Computed values

In experiments on MnSi (P213), the volume is 11.82 Å³/atom (diffraction). MS2 predicts that manganese silicide (MnSi) (space group Pm-3m, No. 221) has a volume of 10.6 Å³/atom.